Calculations on trigonal Ga₂AlIn₉Te₃Se₉ in P31m with PET-MAD-S 1.6+D3(BJ) (machine-learned potential) yield an energy of mixing from In3GaTeSe3 and In3AlTeSe3 in the P3m1 structure of -1.631 meV/atom.
With DFT-PBEsol, we obtain for the (11-20) face of rhombohedral Mg₅S₄Te in R-3m (5.7 Å film) an electron affinity of 4.2 eV.
With DFT-PBEsol, we obtain for orthorhombic AuCoSi₂ in Pmn2₁ (remark: doubtful: it includes the strain energy of another functional's geometry) an energy of formation of -0.2 eV/atom.
With DFT-PBEsol, we obtain for neutral antisite Hf on the Si sublattice (Hf(Si)) (site 2 of 3) in tetragonal Sn₂WHfSi₄O₁₆ in P-4m2 (24-atom cell) a mean outward shift of the defect site's first shell of neighbours of 0.229 Å and a largest shift of a host atom of 0.671 Å.
Calculations on monoclinic Zn₂MgCdS₃Se in Cm with DFT (LDA) (remark: doubtful: it includes the strain energy of another functional's geometry) yield an energy of mixing from CdZn3S3Se and CdMg3S3Se in the R3m structure of 5.658 meV/atom.
With WC, we obtain for the (010) face of monoclinic Sb₄SeTe₅ in C2/m (4.2 Å film) (remark: doubtful: it includes the strain energy of another functional's geometry) a surface energy of 0.3 J/m2.
Calculations on a freestanding sheet of monoclinic Bi₅SbTe₉ in Cm (1 layer) with PBE+D3(BJ) yield an electron affinity of 4.3 eV.
With SevenNet-0 (machine-learned potential), we obtain for tetragonal WB a volume of 11 Å³/atom. In experiments on it, the volume is 10.27 Å³/atom (diffraction).
With DFT (LDA), we obtain for a P atom occupying an O lattice site (P(O)) in t-ZrO₂ (1 in 16) (remark: doubtful: it includes the strain energy of another functional's geometry) a substitution energy of 9.9 eV.
Calculations on neutral antisite Sn on the Co sublattice (Sn(Co)) in shandite-type Sn₂Co₃S₂ (28-atom cell, from the pure elements) with PET-OMat-S (machine-learned potential) yield a defect formation energy of 3.3 eV.
Calculations on a neutral H interstitial in MnS in R-3m (28-atom cell) with DFT-r2SCAN yield a net spin moment of the cell of 1 μB and a largest spin moment on one atom of 4.295 μB.
With DFT-r2SCAN, we obtain for the (10-10) surface of wurtzite InAs in P63mc (14.9 Å film) a surface energy of 0.5 J/m2. As measured, InAs (F-43m) has a surface energy of 0.43 J/m² (single crystal, (110) face, indentation).
With revTPSS, we obtain for a neutral missing Mg atom (v(Mg)) in antifluorite Mg₂Ge in Fm-3m (24-atom cell) (remark: doubtful) a net spin moment of the cell of 0.296 μB and a largest spin moment on one atom of 0.025 μB.
With DFT-r2SCAN, we obtain for orthorhombic SrH₂ an energy of formation of -0.7 eV/atom. In experiments on it, the formation enthalpy is -180.3 kJ/mol, or -0.6229 eV/atom (298 K, standard enthalpy quoted from the National Bureau of Standards tables).
With DFT-PBEsol, we obtain for the (001) surface of gamma-TiCu in P4/nmm (5.9 Å film) a work function of 4.2 eV.
With DFT-r2SCAN, we obtain for trigonal Al₂Ga₄P₃As₃ in P3m1 a lattice constant a of 3.922 Å and a lattice constant c of 19.40 Å.